Simulation summary

HISS gives SrIn₆Zn₄ (P6̄m2) a calculated bandgap energy of 0.00 eV. DFT-LDA gives FePt₃ (I4/mmm) (remark: not the ground state) an electronic DOS in a window of about ±0.4 eV centered on the Fermi energy of 1.232 states/eV per atom, a maximum local spin moment of 2.965 μB, a magneto-crystalline anisotropy energy per atom (positive values indicate an easy axis) of 0.410 meV per atom, a magnetocrystalline anisotropy energy per unit volume (positive values favor an easy axis) of 4.695 MJ/m³ and an orbital moment m_orb of the most strongly magnetic element of 0.092 μB. Measurements on FePt3 (Pm-3m) find an ordered moment of 3.3 μB (for Fe, in the phase with alternating ferromagnetic (110) sheets, on a bulk sample). Measurements on FePt3 (chemically disordered, Fm-3m) find a magnetic anisotropy constant of 0.006 MJ/m³ (film, uniaxial Ku, disordered by ion irradiation). GGA-PBEsol predicts that Ti₃Rh₂NiGa₂Al (Amm2) has a formation energy of -0.73 eV per atom. GGA-PBEsol gives La2ScInN (P4/mmm) a formation energy of -0.96 eV per atom. GGA-PBEsol predicts that RhNi6Au (P4/mmm) has a net magnetic moment μ of 0.57 μ_B/atom. r2SCAN+rVV10 gives CeFeGa₂ (Cmcm) a formation energy of -0.23 eV per atom. PBEsol+DMFT gives Sr₂CoB₂O₆ (C2/m) (+3% (001) biaxial strain, out-of-plane dimension fixed) a highest long-lived on-site d-electron moment in the paramagnetic (PM) phase of 2.900 μB and a max. instantaneous d moment of 2.917 μB. r²SCAN predicts that PbGe2Si5 (Pmm2) (at 8 GPa) has a reflectivity at 589 nm of 40.43 %, a n(193 nm) of 1.061 and an imaginary refractive index (193 nm) of 2.839.